First-principles data

r²SCAN+D3(BJ)-ATM gives γ-NaAlO2 a mean atomic volume of 12.3 Å³/atom.
DFT (PBEsol) gives BaLaZn2In2 (space group No. 164) a mean atomic volume of 27.5 Å³/atom.
DFT (PBEsol) gives CsK2InCl6 (space group No. 146) ((0001)-plane biaxial strain: -1%) a mean atomic volume of 33.6 Å³/atom.
TM gives InSn (space group No. 12) a mean atomic volume of 25.4 Å³/atom.
DFT (PBEsol) gives MgZn2O3 (space group No. 156) ((0001)-plane biaxial strain: +1.5%) a mean atomic volume of 12.0 Å³/atom.
DFT-LDA predicts that BaCdCu (space group P-6m2) has a mean atomic volume of 26.4 Å³/atom.
GFN1-xTB (tight binding) gives NiAs-type AlAs (space group No. 194) (remark: doubtful: it relaxed to a cell whose proportions differ from the given one's by over 8%) a mean atomic volume of 16.7 Å³/atom. Experiment gives AlAs (F-43m) a volume of 22.67 Å³/atom (diffraction).
DFT (PBEsol) gives Ti2RuPdGa2 (space group No. 187) (at 12 GPa) a mean atomic volume of 13.7 Å³/atom.
r²SCANh predicts that Fr2KBiH2F4 (space group No. 139) has a mean atomic volume of 22.4 Å³/atom.
PET-OMAD-S (machine-learned potential) gives Nb10SnPb (space group No. 12) (uniaxial [100] strain of -0.75%) a mean atomic volume of 18.2 Å³/atom.
r2SCAN meta-GGA predicts that Ta2Zr4C3 (space group No. 156) has a mean atomic volume of 16.0 Å³/atom.
rMS-RPBEl predicts that TiSe2 (space group No. 60) has a mean atomic volume of 22.4 Å³/atom. In experiments on TiSe2 (P-3m1), the volume is 21.60 Å³/atom (diffraction).